Mg2Ga3AlO8 (R-3m) was studied in SevenNet-l3i5+D3(BJ) (machine-learned potential), where its formation energy from the elements equals -2.42 eV per atom. A P-for-Se substitution in KNaSe (F-43m) (substituted fraction x = 1/8) was studied in r²SCAN, where its substitution energy E_sub equals 3.52 eV. Within r²SCAN, the In2AlP2Sb(100) surface (Imm2) (10.5 Å slab) is found to have a valence band maximum below the vacuum level of 5.13 eV. Ga2S3 (R-3c) was studied in PET-MAD-S 1.6+D3(BJ) (machine-learned potential), where its volume per atom equals 17.9 Å³ per atom. In the lab, Ga2S3 (Cc) shows a volume of 21.34 Å³/atom (294 K, diffraction).